Simulation summary

orthorhombic MgHg2Te3 [Cmc2_1]
functional: HISS
theoretical band gap: 1.39 eV

hexagonal niobium (10-10) surface [P6_3/mmc], 4.7-Å-thick slab
functional: hybrid DFT (HSE06)
theoretical band gap: 0.00 eV
measured: bulk Nb (Im-3m): band gap 0 eV (a metal, no gap)

Sr2Zr3O8 [C2/m], (110) surface, 11.2 Å film
functional: hybrid DFT (HSE06)
theoretical band gap: 5.22 eV

hexagonal ruthenium monoboride [P-6m2]
functional: PBEsol+DMFT
theoretical band gap: 0.00 eV

tetragonal YScAs (101) surface [P4/nmm], 14.4-Å-thick slab
functional: hybrid DFT (HSE06)
theoretical band gap: 0.00 eV

orthorhombic Sr2PtH6 [Cmce]
functional: hybrid DFT (HSE06)
theoretical band gap: 2.15 eV

tetragonal HfAlC2 (110) surface [P4/mmm], 6.8-Å-thick slab
functional: HISS
theoretical band gap: 0.00 eV

tetragonal YCuSb2 (100) surface [P4/nmm], 8.5-Å-thick slab
functional: rev-vdW-DF2
theoretical band gap: 0.00 eV

Na5H4F [C2/m]
functional: DFT (r2SCAN)
theoretical band gap: 4.50 eV

monoclinic Cs2Li3Br5 (010) surface [C2/m], 8.7-Å-thick slab
functional: SOGGA
theoretical band gap: 4.21 eV

tetragonal MgLaZnIn2 (100) surface [I-4m2], 9.0-Å-thick slab
functional: HISS
theoretical band gap: 0.00 eV

orthorhombic KH2MnPO5 (100) surface [Pmn2_1], 5.7-Å-thick slab
functional: PBEsol+DMFT
remark: not the ground state
theoretical band gap: 4.84 eV

Sc3SeS2 [Immm]
functional: HSE12s
theoretical band gap: 0.00 eV

hexagonal Ba2LaAg6 [P6/mmm]
functional: hybrid DFT (HSE06)
theoretical band gap: 0.00 eV

trigonal V2W7 (10-10) surface [P-3m1], 7.6-Å-thick slab
functional: hybrid DFT (HSE06)
theoretical band gap: 0.00 eV

In4SbSe3 [I4/mmm], (100) surface, 14.7 Å film
functional: r²SCAN+D3(BJ)
theoretical band gap: 0.00 eV

rhombohedral MoSiC2 (11-20) surface [R3m], 4.6-Å-thick slab
functional: DFT (r2SCAN)
theoretical band gap: 0.00 eV

Li2NbF6 [P-31m], (10-11) surface, 12.5 Å film
functional: hybrid DFT (HSE06)
theoretical band gap: 0.00 eV

orthorhombic Mg4Sn3 (001) surface [Immm], 11.3-Å-thick slab
functional: DFT (PBEsol)
theoretical band gap: 0.00 eV

BaMoFeP2 [I-4m2], (100) surface, 5.8 Å film
functional: DFT (r2SCAN)
theoretical band gap: 0.00 eV

Sr2Ag [I4/mcm]
functional: v2-sregTM
theoretical band gap: 0.00 eV

cubic TaWCr2 (110) surface [Fm-3m], 6.4-Å-thick slab
functional: HSE03+SOC
theoretical band gap: 0.00 eV

monoclinic Mo2Se3Te [P2/m], freestanding sheet, 1 ML
functional: HSE12s
theoretical band gap: 1.78 eV
measured: Mo2Se3Te (alloy, P63/mmc): optical gap 1.42 eV (1 layer, photoluminescence peak)

tetragonal Y5Cu4Ga (110) surface [P4/mmm], 4.9-Å-thick slab
functional: hybrid DFT (HSE06)
theoretical band gap: 0.00 eV